## PaLiO3 [I41/amd, tetragonal]
DFT-PBE results
volume: 15.1 Å3/atom

## LaBiNi2O6 [R3]
r2SCAN+U results
volume: 12.3 Å3/atom

## Mo2Ba3O6 [I4/mmm, tetragonal]
r2SCAN+U results
volume: 16.3 Å3/atom

## Ag2TlKSe2 [P21/m, monoclinic]
r2SCAN+rVV10 results
volume: 24.2 Å3/atom

## BiTlO2 [C2/c, monoclinic]
r2SCAN+rVV10 results
volume: 20.4 Å3/atom

## CrGaSe2 [R-3m, rhombohedral]
DFT-PBE results
volume: 21.0 Å3/atom

## GdPt2Ga2 [P4/nmm]
DFT-r2SCAN results
volume: 18.4 Å3/atom

## AlAsO4 [I-4, tetragonal]
DFT-HSE06 results
volume: 16.8 Å3/atom
measured: AlAsO4 (P3121): volume 13.68 Å³/atom (diffraction)

## Mo3Se3Cl [R-3, rhombohedral]
r2SCAN+rVV10 results
volume: 21.4 Å3/atom

## Nb7C [I4/mmm, tetragonal]
r2SCAN+rVV10 results
volume: 16.4 Å3/atom

## LuHfFe3Ga [P-3m1]
DFT-r2SCAN results
volume: 15.4 Å3/atom

## ordered K0.5Li0.5VO3 [Fdd2, orthorhombic]
DFT-r2SCAN results
volume: 18.7 Å3/atom

## Pt2Ca2Li [Immm, orthorhombic]
DFT-r2SCAN results
volume: 20.8 Å3/atom

## BiLu2LaO6 [R3, rhombohedral]
DFT-PBE results
volume: 15.4 Å3/atom

## ScLaO3 [R3c, rhombohedral]
DFT-r2SCAN results
volume: 13.3 Å3/atom
measured: ScLaO3 (Pnma): volume 13.31 Å³/atom (diffraction)

## Au6BaAs2 [P4/mmm, tetragonal]
DFT-r2SCAN results
volume: 21.0 Å3/atom